## magnesium aluminate spinel
DSH results
theoretical minimum direct energy gap: 9.046 eV

## Ca2PI in R3m
r²SCANh results
theoretical minimum direct energy gap: 2.860 eV

## ordered Mg0.25Zn0.75S in P3m1
DFT-HSE06 results
theoretical minimum direct energy gap: 3.473 eV
experiment: Mg0.25Zn0.75S (alloy, P63mc): band gap 3.95 eV (film, 300 K, optical transmission)

## ordered Mg0.5Zn0.5O in I41/amd, ε_biax = -1.5% in the (001) plane
DSH results
theoretical minimum direct energy gap: 5.852 eV
experiment: Mg0.5Zn0.5O (alloy, P63mc): band gap 4.5 eV (film)

## wurtzite cadmium sulfide, +2% uniaxial deformation along [0001]
DFT-HSE06 results
theoretical minimum direct energy gap: 2.150 eV
experiment: unstrained CdS (hexagonal, P63mc): band gap 2.42 eV

## Rh2O3(II)-type indium oxide
sX-LDA results
theoretical minimum direct energy gap: 2.284 eV
experiment: In2O3 (cubic, Ia-3): band gap 2.8 eV

## Zr2Pt2GaSb in I-42d, external pressure of 1 GPa
DFT-PBEsol results
theoretical minimum direct energy gap: 1.101 eV

## Lu2ZnTiO6 in R-3, on the lattice of La2ZnTiO6
DFT-HSE06 results
theoretical minimum direct energy gap: 4.906 eV

## ordered GeS0.5Se0.25Te0.25 in Cm
M11 results
theoretical minimum direct energy gap: 4.754 eV

## barium hexafluorostannate in R-3m, under uniaxial strain of +2% in the [11-20] direction, other dimensions fixed
DFT-HSE06 results
theoretical minimum direct energy gap: 7.579 eV
strain energy: 1.370 meV atom⁻¹
stress along the uniaxial loading direction (positive for tension): 1.328 GPa

## BaSrAgBi in F-43m
HISS results
theoretical minimum direct energy gap: 0.651 eV

## Cd4SSe3 in P3m1
MS-PBEl results
theoretical minimum direct energy gap: 1.025 eV

## silicon carbide in Imm2, external pressure of 4 GPa
WC results
theoretical minimum direct energy gap: 1.548 eV
experiment: SiC (cubic, F-43m) at ambient pressure: smallest direct gap 6.0 eV (300 K)

## MgBe5S2Te4 in P3m1, -1.5% uniaxial deformation along [0001]
DFT-HSE06 results
theoretical minimum direct energy gap: 1.904 eV
strain energy: 2.022 meV atom⁻¹
stress along the uniaxial loading direction (positive for tension): -2.043 GPa

## ordered In0.5Al0.25Ga0.25S in Cm, (010)-plane biaxial strain: +1%, cell clamped out of plane
DFT-HSE06 results
theoretical minimum direct energy gap: 2.184 eV

## ferroelectric orthorhombic hafnium oxide
DFT (LDA) results
theoretical minimum direct energy gap: 4.647 eV
experiment: HfO2 (monoclinic, P21/c): smallest direct gap 5.61 eV (powder, 300 K, diffuse reflectance)

## Al5As3O3 in Pmm2
DFT-r2SCAN results
theoretical minimum direct energy gap: 0.367 eV

## ordered MgS0.5Se0.5 in R-3m, external pressure of 5 GPa
mBJ results
theoretical minimum direct energy gap: 3.928 eV

## Ra2Zn4AsP3 in Amm2
TASK results
theoretical minimum direct energy gap: 1.238 eV

## Hf3GeO8 in Pmmm
DFT-HSE06 results
theoretical minimum direct energy gap: 3.332 eV

## Na2SbInTe4 in P2/m
DFT-r2SCAN results
remark: doubtful: the gap is so narrow that the bands may be crossed or inverted
theoretical minimum direct energy gap: 0.709 eV

## LiMg2NTe in P4/mmm
DFT-HSE06 results
theoretical minimum direct energy gap: 1.932 eV

## ordered Hg0.25Cd0.25Zn0.5Te in P-4m2
DFT-r2SCAN results
theoretical minimum direct energy gap: 0.882 eV

## H3SBr in R3m, -1.5% uniaxial deformation along [1-100]
HSE06+D3 results
theoretical minimum direct energy gap: 5.768 eV
strain energy: 0.161 meV atom⁻¹
stress along the uniaxial loading direction (positive for tension): -0.258 GPa

## GaAl2As3 in I-4m2, external pressure of 3 GPa
DFT-HSE06 results
theoretical minimum direct energy gap: 2.227 eV

## SrMgTi2N4 in P4mm
GW (G0W0@r²SCAN) results
theoretical minimum direct energy gap: 2.081 eV

## SrCl2 in P42/mnm
B3PW91 results
theoretical minimum direct energy gap: 7.050 eV
experiment: SrCl2 (Fm-3m): band gap 7.5 eV

## KTlPb2Cl6 in R3, ε_biax = +1% in the (10-10) plane
DFT-PBEsol results
theoretical minimum direct energy gap: 2.870 eV

## K2CdSnS4 in I-42m, ε_biax = +1.5% in the (110) plane
DFT-HSE06 results
theoretical minimum direct energy gap: 3.100 eV

## RbK2InCl4 in P2/m, ε_biax = +0.75% in the (001) plane
DFT (LDA) results
theoretical minimum direct energy gap: 3.343 eV

## rock-salt RbCl in Fm-3m
DD-RSH-CAM results
theoretical minimum direct energy gap: 8.697 eV
experiment: band gap 8.3 eV

## Y2In2GaN5 in R-3m
DFT (LDA) results
theoretical minimum direct energy gap: 1.420 eV